intermetallic Ta2NbRu [#225] by TPSS -> computed bandgap 0.0 eV
intermetallic Ta6AlSn [#200] by GGA-PBEsol -> E_form -0.1 eV/atom
cadmium mercury sulfide CdHg6S7 [#160] by r²SCAN -> computed bandgap 0.0 eV
Ti2SiAsTe2 [#115] by DFT-LDA -> atomic volume 20 Å3/atom
tantalum selenide Ta2Se [#129], uniaxial strain ∥ [100]: +2.4%, transverse dimensions constant by rVV10 -> DOS near EF (about ±0.2 eV) 0.663 states/eV per atom, strain energy 7.267 meV atom⁻¹, tension-positive uniaxial stress 4.877 GPa
CsHSe [#11] by PET-OMAD-S (machine-learned potential) -> atomic volume 32 Å3/atom
lithium lanthanum aluminum oxide Li2LaAlO4 [#121] by GGA-PBEsol -> static relative permittivity 14
Sr4GeSeI2 [#10] by PET-OMat-S (machine-learned potential) -> bulk modulus K 22 GPa
intermetallic MgSn2 [#12], at the lattice parameters of InSn2 by HSE -> computed bandgap 0.0 eV
Ca2AuBi [Fm-3m] by WC -> computed bandgap 0.0 eV
ordered Cd0.25Zn0.75Te [#115] by MACE-MPA-0 (machine-learned potential) -> E_form -0.5 eV/atom
A15 W3Si [Pm-3n] by HSE -> atomic volume 15 Å3/atom
D022 VNi3 [#139] by r²SCAN -> a-axis lattice constant 3.490 Å, c-axis length 7.130 Å, density 8.682 g cm⁻³, average nearest-neighbor distance ⟨dNN⟩ 2.468 Å [experiment: a = 3.543, c = 7.221 Å]
SnSi4C5 [R3m] by DFT-LDA -> reciprocal of the direction-averaged inverse hole effective mass 0.592 m0
intermetallic CuIn2 [#225] by PET-OMAD-S (machine-learned potential) -> atomic volume 20 Å3/atom
Cu2HgSnSTe3 [#8], at 3 gigapascals by SG4 -> DOS near EF (about ±0.2 eV) 0.064 states/eV per atom
titanium vanadium silicide TiVSi [#129] by HSEsol -> lowest optical phonon frequency at Γ (imaginary shown as negative) 173.9 1/cm
In4PAs2Sb [#160] by PET-OMat-S (machine-learned potential) -> lowest optical phonon frequency at Γ (imaginary shown as negative) 28.84 1/cm, lattice thermal conductivity (κxx + κyy + κzz)/3 at room temperature 7.456 W m-1 K-1, κph(300 K) perpendicular to the c axis 8.270 W m-1 K-1, c-axis component of the lattice thermal conductivity tensor at room temperature 5.829 W m-1 K-1, average lattice thermal conductivity of the isotopically pure crystal at room temperature 7.472 W m-1 K-1
MgHg2Se2Te [Cm] by r2SCAN0 -> computed bandgap 1.6 eV
Cs2K2Na3LiTe4 [#42] by GGA-PBEsol -> average electron effective mass 0.23 m0
cobalt silver tin selenide CoAg2SnSe4 [#82] by GGA-PBEsol (remark: not the ground state) -> E_form -0.1 eV/atom
LaPtIn3 [I4mm], +2% biaxial strain in the (001) plane by HISS -> atomic volume 25 Å3/atom
intermetallic Mn3Mo [#71] by r²SCAN (remark: doubtful) -> computed bandgap 0.0 eV
CuGe2Sb3 [#8] by r²SCAN -> computed bandgap 0.0 eV